First-principles data

Task: estimate the PBE result for monoclinic ScRh<sub>6</sub>C<sub>2</sub>S<sub>2</sub> (#6).
Answer: average volume per atom 13.8 A^3/atom

Task: estimate the r2SCAN result for orthorhombic GeSi<sub>2</sub>O<sub>6</sub> (#21).
Answer: average volume per atom 14.5 A^3/atom

Q: What does PW91 give for hexagonal indium scandium oxide InScO<sub>3</sub> (#194)?
A: The average volume per atom is 13.3 A^3/atom.

Q: What does PET-OMat-S (machine-learned potential) give for monoclinic intermetallic WTa<sub>7</sub> (#10)?
A: The average volume per atom is 18.0 A^3/atom.

Q: What does SevenNet-l3i5 (machine-learned potential) give for rhombohedral gallium magnesium indium oxide GaMgInO<sub>4</sub> (#160) (pressure: 7.5 GPa)?
A: The average volume per atom is 11.5 A^3/atom.

Task: estimate the revPBE result for cubic intermetallic TiMoRe<sub>2</sub> (#225).
Answer: average volume per atom 15.4 A^3/atom

Task: estimate the MACE-MPA-0+D3(BJ) (machine-learned potential) result for tetragonal tricadmium silicate (#129) ((001) biaxial strain, ε = +1%).
Answer: average volume per atom 13.3 A^3/atom

Q: What does LDA give for B1 niobium monocarbide?
A: The average volume per atom is 10.9 A^3/atom.
In the lab, NbC (Fm-3m) shows a volume of 11.16 Å³/atom (diffraction).

Task: estimate the PBE result for LuSbO4 (P21212).
Answer: average volume per atom 12.9 A^3/atom

Q: What does PET-OMat-S (machine-learned potential) give for monoclinic In<sub>3</sub>GaAsSb<sub>3</sub> (#8)?
A: The average volume per atom is 33.0 A^3/atom.

Q: What does PET-OMat-S (machine-learned potential) give for rhombohedral lanthanum ruthenium titanium oxide La<sub>2</sub>RuTiO<sub>6</sub> (#148)?
A: The average volume per atom is 12.4 A^3/atom.

Q: What does PET-MAD-S 1.6 (machine-learned potential) give for brookite (titania) ((010) biaxial strain, ε = -0.8%)?
A: The average volume per atom is 10.6 A^3/atom.
When unstrained TiO2 (Pbca) is measured, the volume is 10.72 Å³/atom (diffraction).